Computed values

Formula	Symmetry	Case	Method	Remark	Result	measured
Al₆Ga₄TiHf	I-42m	-	GGA-PBEsol	-	ΔHf -0.23 eV per atom	-
Al₄Ga₆As₅P₃Sb₂	C2	-	B1WC	doubtful: it includes the strain energy of another functional's geometry	energy of mixing ΔE_mix (reference states: Ga₃Al₂P₄Sb and Ga₃Al₂As₄Sb, both in space group Imm2) 3.743 meV per atom	-
ZnNiRuSc	F-43m	(110) surface, 4.3 Å thin film	OFR2	doubtful: it includes the strain energy of another functional's geometry	E_surf 1.50 J m⁻²	-
Ga₈ZnNi₆	R-3	-	r²SCAN	-	calculated energy gap 0.00 eV	-
YScAu2Ge2	P3m1	(11-20) surface, 4.4 Å film	r²SCAN	-	E_surf 1.26 J m⁻²	-
Ni	Fm-3m	Mg substituting for Ni, 1 in 27	GGA-PBEsol	-	lattice parameter a 3.481 angstrom; average nearest-neighbor distance at the 12-coordinate dopant site 2.491 angstrom; relative change in mean atomic volume 1.507 %	-
Pd4Au5	-	(100) film, about 8 Å thick ({110} on the underlying cubic axes), with Ag for the outermost Au	MGGAC	-	density of states within about 0.2 eV of the Fermi energy 0.651 states/eV per atom	-
double perovskite IrZnLa₂O₆	-	(010) surface, 11.5 Å thin film	GGA-PBEsol	doubtful: two programs disagree under PBEsol	density of states within about 0.2 eV of the Fermi energy 0.487 states/eV per atom; electron spin polarization in an energy window around EF -60.08 %; largest local magnetic moment (spin contribution) 0.509 μB	-
MnSe	P6₃mc	(10-10) surface, 3.6 Å thin film	r²SCAN+SOC	not the ground state	E_vac − E_VBM 4.67 eV	-
Mo₂Zn₃O₉	P2₁/m	tellurium-on-molybdenum substitution (Te_{Mo}) (site 2 of 2), 1-in-4 replacement	HSE	-	calculated widest band gap in the vicinity of the Fermi level 3.807 eV; calculated energy gap between occupied and unoccupied states 3.807 eV	-
Si₄C₃Ge	Pm	neutral silicon-on-germanium antisite defect (Si_{Ge}), 32-atom host supercell	r²SCAN	-	density of states within about 0.4 eV of the Fermi energy 0.087 states/eV per atom	-
FeCoNi4S8	I-4m2	-	MS-B86bl	-	density of states within about 0.4 eV of the Fermi energy 0.486 states/eV per atom	-
BaCaAsP	P3m1	-	r²SCAN	-	volume 30.3 Å3/atom	-
tetragonal TiSrO₃	I4/mcm	zinc-on-titanium substitution (Zn_{Ti}), 1-in-8 replacement	DD-PBE0	-	calculated widest band gap in the vicinity of the Fermi level 2.933 eV; calculated energy gap between occupied and unoccupied states 0.000 eV	undoped TiSrO3 (perovskite, I4/mcm): band gap 3.22 eV (single crystal, 8 K, photoluminescence)
Mg3HfNi8	Cm	-	r²SCAN	-	lattice parameter a 8.282 angstrom; lattice parameter b 4.781 angstrom; unit cell dimension c 8.286 angstrom	-
Mo₃WS₄Te₄	P-6m2	selenium-on-sulfur substitution (Se_{S}) (next to 3 Mo), 1-in-16 replacement	rVV10	-	substitutional energy 0.41 eV	-